Computed values

## InYI4 (C2/m)
DFT-LDA results
average volume per atom: 39 Å³ per atom

## α-quartz SiO2 (P3221), +1% uniaxial strain along [0001]
GAM results
average volume per atom: 13 Å³ per atom
experimental value: unstrained SiO2 (P3221): volume 12.56 Å³/atom (298 K, diffraction)

## HgHfSe2 (R-3m)
SCAN results
average volume per atom: 31 Å³ per atom

## Y2BiO2 (I4/mmm)
HSE results
average volume per atom: 20 Å³ per atom

## ZnCa2O3 (P2_1/m)
r²SCAN results
average volume per atom: 12 Å³ per atom

## ordered In0.5Al0.5P0.75As0.25 (R3m), (0001) in-plane biaxial strain of +3%
PET-OMAD-S (machine-learned potential) results
average volume per atom: 24 Å³ per atom

## Al5CuAg4 (P-6m2)
MACE-MPA-0 (machine-learned potential) results
average volume per atom: 16 Å³ per atom

## Ba2In2O5 (Ima2)
MACE-MPA-0 (machine-learned potential) results
average volume per atom: 18 Å³ per atom
experimental value: volume 16.97 Å³/atom (diffraction)

## Y4S3O4 (Amm2)
r²SCAN results
average volume per atom: 17 Å³ per atom

## HgTe (F-43m), -0.5% uniaxial strain along [110]
TM results
average volume per atom: 35 Å³ per atom
experimental value: unstrained HgTe (F-43m): volume 33.70 Å³/atom (diffraction)

## CuCrTa2 (Fm-3m)
GAM results
average volume per atom: 15 Å³ per atom

## Ag2LiSbS4 (I-4), ε_[110] = -1%, uniaxial
SOGGA11 results
average volume per atom: 26 Å³ per atom

## Ba4Te3Se (Pm-3m)
rMS-RPBEl results
average volume per atom: 44 Å³ per atom

## VS2 (R3m), -2.4% uniaxial strain along [1-100]
rVV10 results
average volume per atom: 18 Å³ per atom

## ZnMoTa2 (P4/mmm)
PET-MAD-S 1.6 (machine-learned potential) results
average volume per atom: 16 Å³ per atom

## PbGeS2 (Amm2)
rVV10 results
average volume per atom: 24 Å³ per atom

## ordered Mg0.5Cd0.5S (Pmmn)
GGA-PBEsol results
average volume per atom: 19 Å³ per atom

## BiIn2SbS2 (Cm)
PET-OMat-S+D3(BJ) (machine-learned potential) results
average volume per atom: 28 Å³ per atom

## ordered Cd0.5Hg0.5Se (P4/mmm)
r²SCAN results
average volume per atom: 23 Å³ per atom

## CaCu2SiS4 (I-42m), +1.6% uniaxial strain along [100]
SevenNet-l3i5 (machine-learned potential) results
average volume per atom: 20 Å³ per atom

## CuMoNbTi (F-43m), (001) in-plane biaxial strain of -0.5%
TM results
average volume per atom: 15 Å³ per atom

## N (Immm)
HSE06+D3 results
remark: doubtful: two programs disagree under rev-vdW-DF2
average volume per atom: 21 Å³ per atom

## SnSi2 (I-4m2)
GGA-PBEsol results
average volume per atom: 24 Å³ per atom

## Sn2CN4 (Aea2)
r²SCAN results
average volume per atom: 19 Å³ per atom